Calculated properties

formula, symmetry, system, theory, remark, top zone-centre optical mode [cm⁻¹], experiment
cuprite-type Ag₂O, -, -, DFT (PBE), without LO-TO splitting, 514, "highest zone-centre phonon = 540 cm⁻¹ (powder, 300 K, far-infrared absorption)"
As2 Ta1, C2/m, "(010) biaxial strain, ε = +1.6%", PET-OMAD-S+D3(BJ) (machine-learned potential), without LO-TO splitting, 267, "unstrained As2 Ta1 (monoclinic, C2/m): highest zone-centre phonon = 286.3 cm⁻¹ (single crystal, 10 K, polarized Raman scattering)"
TaCoNiAl, P4mm, -, DFT (PBE), without LO-TO splitting, 325, -
Nb2 O8 Ti1 V1, Cm, -, MACE-MPA-0 (machine-learned potential), without LO-TO splitting, 754, -
WS2, -, sheet, revPBE, without LO-TO splitting, 423, -
Cu1 O1, P4₂/mmc, under +4.5% shear between [110] and [001], MACE-MPA-0 (machine-learned potential), without LO-TO splitting, 458, "unstrained Cu1 O1 (monoclinic tenorite, C2/c): highest zone-centre phonon = 633.5 cm⁻¹ (powder, in situ Raman)"
Ge1 Ir1 Pd1, P4/nmm, -, SevenNet-l3i5 (machine-learned potential), without LO-TO splitting, 248, -
Co2Ni3Cu3, P4mm, -, EAM (force field), without LO-TO splitting, 310, -
Al1 B1 N2, P4̄m2, "(100) biaxial strain, ε = +1%", DFT (PBE), without LO-TO splitting, 914, -
NbWSSe3, P3m1, -, GFN1-xTB (tight binding), doubtful: it relaxed to a cell whose proportions differ from the given one's by over 8%; without LO-TO splitting, 329, -
cubic perovskite SrTiO₃, -, -1% uniaxial deformation along [110], DFT (PBEsol), without LO-TO splitting, 548, "unstrained SrTiO3 (cubic perovskite, Pm-3m): highest zone-centre phonon = 544 cm⁻¹ (single crystal, 300 K, infrared ellipsometry)"
MgZnSeTe, R3m, -, PET-OMAD-S (machine-learned potential), without LO-TO splitting, 242, -
Al1 Mo1 Os2, Fm3̄m, -, MACE-MPA-0 (machine-learned potential), without LO-TO splitting, 258, -
B2 NiAl, Pm3̄m, cell parameters taken from RuAl, SevenNet-0 (machine-learned potential), without LO-TO splitting, 159, -
beta-LiAl, Fd3̄m, +3% uniaxial deformation along [001], PET-OMAD-S (machine-learned potential), without LO-TO splitting, 356, -
delafossite CuInO2, R-3m, "+1.6% biaxial strain in the (11-20) plane, other dimensions held", SevenNet-l3i5 (machine-learned potential), without LO-TO splitting, 579, "unstrained CuInO2 (3-layer polytype, R-3m): highest zone-centre phonon = 678 cm⁻¹ (powder, Raman)"
KCuH3, I4/mcm, +2.4% uniaxial strain along [110], WC, doubtful: it relaxed to a cell whose proportions differ from the given one's by over 8%; without LO-TO splitting, 1615, -
Cd6 S3 Se2 Te1, Cm, -, PET-OMat-S (machine-learned potential), without LO-TO splitting, 252, -
B1 C2 Ge2, I4/mmm, -, DFT (PBE), without LO-TO splitting, 1533, -
In3Ga3P4As2, Cm, -, PET-OMAD-S (machine-learned potential), without LO-TO splitting, 349, -
Al5 N6 Y1, R32, -, DFT (PBE), without LO-TO splitting, 777, -
Ge1 O3 Zn2, P3m1, -, DFT (LDA), without LO-TO splitting, 556, -
Al6 As6 In1 P1, Imm2, -, PET-MAD-S 1.6 (machine-learned potential), without LO-TO splitting, 432, -
TaSbO5, Amm2, -, DFT (PBEsol), without LO-TO splitting, 881, -